Computed values

Crystal & Symmetry & System & Method & Remark & Result & experiment \\
\hline
Al$_{4}$As$_{6}$BIn & P3m1 & - & HSE06 & - & theoretical largest energy gap near the Fermi level 0.224 eV; theoretical E$_{gap}$ (HOMO-LUMO) 0.224 eV & - \\
Ta2SnO6 & C2/c & V substituting for Ta, 1 in 8 & RS-DDH & - & theoretical largest energy gap near the Fermi level 2.333 eV; theoretical E$_{gap}$ (HOMO-LUMO) 2.333 eV & - \\
CaWO4 & C2/c & Mo substituting for W, 1 in 4 & HSE06 & - & theoretical largest energy gap near the Fermi level 5.143 eV; theoretical E$_{gap}$ (HOMO-LUMO) 5.143 eV & - \\
potassium hexachloromanganate(IV) (K$_{2}$MnCl$_{6}$) & Fm$\bar{3}$m & fluorine substituting for chlorine (FCl), 1 in every 24 substituted & PBEsol & doubtful & theoretical largest energy gap near the Fermi level 1.082 eV & - \\
Ba2In2O5 & C2/m & Mg substituting for In, 1 in 8 & HSE06 & - & theoretical largest energy gap near the Fermi level 1.693 eV; theoretical E$_{gap}$ (HOMO-LUMO) 1.693 eV; net magnetic moment of the simulation cell (spin only) 1 μB; largest local magnetic moment (spin contribution) 0.800 μB & Ba2In2O5 (Ima2): optical gap 2.94 eV (at an unstated temperature, by diffuse reflectance spectroscopy, on a polycrystal) \\
SSe$_{2}$Zn$_{3}$ & Cc & chlorine substituting for sulfur (ClS), 1 in every 6 substituted & HSE06 & - & theoretical largest energy gap near the Fermi level 2.457 eV; theoretical E$_{gap}$ (HOMO-LUMO) 0.000 eV & - \\
ordered Ga$_{0.5}$Al$_{0.5}$P$_{0.25}$As$_{0.75}$ & Cm & boron substituting for gallium (BGa) (site 1 of 3), doped with 12.5% boron & DD-RSH-CAM & - & theoretical largest energy gap near the Fermi level 1.948 eV; theoretical E$_{gap}$ (HOMO-LUMO) 1.948 eV & - \\
LiLuNiSn & F$\bar{4}$3m & yttrium substituting for lutetium (YLu), 1 in every 8 substituted & HISS & - & theoretical largest energy gap near the Fermi level 0.485 eV; theoretical E$_{gap}$ (HOMO-LUMO) 0.485 eV & - \\
orthorhombic perovskite scandium aluminate & - & - & PBEsol & - & theoretical largest energy gap near the Fermi level 4.683 eV; theoretical E$_{gap}$ (HOMO-LUMO) 4.683 eV & - \\
ordered ZrS$_{1.5}$Te$_{0.5}$ & C2/m & neutral missing sulfur atom (VS) (site 1 of 3), calculated in a cell of 36 atoms & r2SCAN & - & theoretical largest energy gap near the Fermi level 0.305 eV; theoretical E$_{gap}$ (HOMO-LUMO) 0.000 eV & - \\
ordered Mg$_{0.2}$Cd$_{0.4}$Hg$_{0.4}$Te & Cm & vanadium substituting for cadmium (site 2 of 2), 1 in every 6 substituted & HISS & doubtful & theoretical largest energy gap near the Fermi level 1.324 eV & - \\
orthorhombic magnesium silicon nitride & Pna2$_{1}$ & fluorine substituting for nitrogen (FN) (site 2 of 2), 1 in every 16 substituted & HSE06 & - & theoretical largest energy gap near the Fermi level 3.901 eV; theoretical E$_{gap}$ (HOMO-LUMO) 3.901 eV & undoped MgSiN2 (wurtzite-type superstructure, orthorhombic, Pna21): band gap 5.6 eV (powder, X-ray absorption and emission spectroscopy) \\